compound; space group; theory; result; lab value
(0001) trigonal LaRhI surface; P-3m1; r²SCAN+rVV10; specific surface energy 0.11 J/m^2; -
(010) layered perovskite Sr₂Nb₂O₇ surface; Cmc2₁; DFT (r2SCAN); "E_ad of H₂O on a metal(loid) cation -0.68 eV; E_ad of CO on a metal(loid) cation -0.24 eV; relative energy of adsorption ΔE_ad(CO) − ΔE_ad(H₂O) at a surface metal or metalloid ion 0.44 eV"; -
trigonal Rh₂Pd₁₃; P-3m1; DFT-PBEsol; cell volume per atom 14.4 Å³/atom; -
tetragonal ordered AlSb₀.₅P₀.₅; I-42d; DFT (r2SCAN); "density 3.50 g cm⁻³; formation energy ΔE_cp relative to the most competing phases 40 meV atom⁻¹"; -
(110) A15 Ta₃Au surface; Pm-3n; r²SCAN+rVV10; specific surface energy 2.98 J/m^2; -
(010) orthorhombic ScNi₆Zn₆ surface; Immm; RPBE; "H adsorption energy (RPBE) -0.54 eV; S adsorption energy (RPBE) -1.68 eV; ΔE_H* − ΔE_S* (RPBE) 1.14 eV"; -
(010) orthorhombic ordered Sb₂Se₁.₅S₁.₅ surface; Pmc2₁; the study of adsorption in HSE06+D4 (starting from r²SCAN+rVV10's structures); HSE06-D4 adsorption energy of CO -0.14 eV; -
monoclinic TaTeS; P2₁/m; r²SCAN+D4; "density 7.93 g cm⁻³; formation energy ΔE_cp relative to the most competing phases 55 meV atom⁻¹; DOS(E_F) 0.40 per eV per atom"; -
rhombohedral LiCr(CO₃)₂; R-3; r²SCANh; cell volume per atom 9.0 Å³/atom; -
D03 Fe₃Al; -; DFT (r2SCAN); enthalpy of formation -0.14 eV per atom; formation enthalpy = -78 kJ/mol (assessed experimental data)
Co3Ni8; C2/m; DFT (r2SCAN); cell volume per atom 10.6 Å³/atom; -
monoclinic Ba₇Ir₆O₁₉; C2/m; DFT (r2SCAN); cell volume per atom 14.5 Å³/atom; volume = 14.58 Å³/atom (diffraction)
(10-1) triclinic Ba(O₂)₂ surface; P-1; DFT (r2SCAN); specific surface energy 0.21 J/m^2; -
orthorhombic Sr₃Pd₃Sn; Cmcm; r²SCAN+rVV10; "density 6.42 g cm⁻³; formation energy ΔE_cp relative to the most competing phases 47 meV atom⁻¹; cohesive energy per atom 3.91 eV per atom; DOS(E_F) 0.51 per eV per atom"; -
HgZn7Te8O32; C2; r²SCANh; magnetic moment 0.00 μ_B/atom; -
orthorhombic SrCaRu₂O₆; Pmc2₁; DFT (r2SCAN); magnetic moment 0.40 μ_B/atom; -